Computed values

With WC, we obtain for a (001) slab of ScIrGa₂ [P2₁/m] (4.8 Å film) a D(E) averaged from about 0.2 eV below to about 0.2 eV above EF of 0.669 states/eV per atom.
With DFT-PBEsol, we obtain for a film, in (11-20) orientation, of CoNiCu₃ (about 7 Å thick, with Ir for the outermost Co) a nearest-neighbor distance averaged over all atoms of 2.412 Å, a vertical distance between the top and bottom atoms of 6.256 Å and a distance from a substituted site to the nearest host atom in the film of 2.388 Å.
Calculations on UB₂ [P6/mmm] with DFT-r2SCAN yield a D(E) averaged from about 0.4 eV below to about 0.4 eV above EF of 0.920 states/eV per atom.
With DFT-PBEsol, we obtain for a (10-10) film of MgLaPd2Ge2 (about 8 Å thick (on the ordered crystal's own axes)) a D(E) averaged from about 0.2 eV below to about 0.2 eV above EF of 0.605 states/eV per atom.
Calculations on a neutral missing Pt atom (VPt) in MgWPt₂ [P4/mmm] (32-atom cell, from the pure elements) with MS0 (remark: doubtful: it includes the strain energy of another functional's geometry) yield an energy of formation of 3.35 eV.
With DFT (LDA), we obtain for a sheet of TiTe2 [R-3m] (4 layers) an electron work function of 5.18 eV. In experiments on TiTe2 (1T-CdI2 type, P-3m1), the work function is 5.5 eV ((001) face, very-low-energy electron diffraction).
With DFT-r2SCAN, we obtain for a neutral missing Sn atom (VSn) in a sheet of ZrTiSnS₆ (36-atom cell) a VBM depth below vacuum of 6.65 eV.
With DFT-PBEsol, we obtain for the (010) surface of IrPtGe2 [P21/m] (7.4 Å film) an electron work function of 4.80 eV.